Calculated properties

Crystal	Symmetry	experiment	Functional	Remark	Formation energy [eV/atom]
tetragonal BrClTi	P4/nmm, #129	-	GGA-PBEsol	doubtful: it includes the strain energy of another functional's geometry	-1.1
orthorhombic AsSZn	Pnma, #62	-	GGA-PBEsol	-	-0.3
orthorhombic I2SSb2Se	Pmc2_1, #26	-	PBE+D3	-	-0.5
CuPt-ordered AsGa2P	-	-	GGA-PBE	doubtful: it includes the strain energy of another functional's geometry	-0.4
trigonal MoN2Ti	P-3m1, #164	-	GGA-PBE	-	-1.0
rhombohedral AuPd	R-3m, #166	-	PET-OMat-S (machine-learned potential)	-	-0.1
FeCoSi4	C2/m	-	r²SCAN	doubtful: it includes the strain energy of another functional's geometry	-0.2
tetragonal hafnium titanate	P-42_1m, #113	HfTiO4 (orthorhombic alpha-PbO2 type, disordered, Pbcn): formation enthalpy = -2034 kJ/mol (powder, 298 K, oxide-melt solution calorimetry with tabulated oxide enthalpies)	SevenNet-0 (machine-learned potential)	-	-3.3
monoclinic Bi4S6Sb4Se5Te	Pm, #6	-	PET-OMat-S+D3(BJ) (machine-learned potential)	-	-0.3
BiSbSTe2	R3m	-	PBE+D3(BJ)	-	-0.2
trigonal FeMnNi	P3m1, #156	-	r²SCAN	-	0.4
monoclinic MoSe4W	C2/m, #12	-	MACE-MPA-0+D3(BJ) (machine-learned potential)	-	-0.7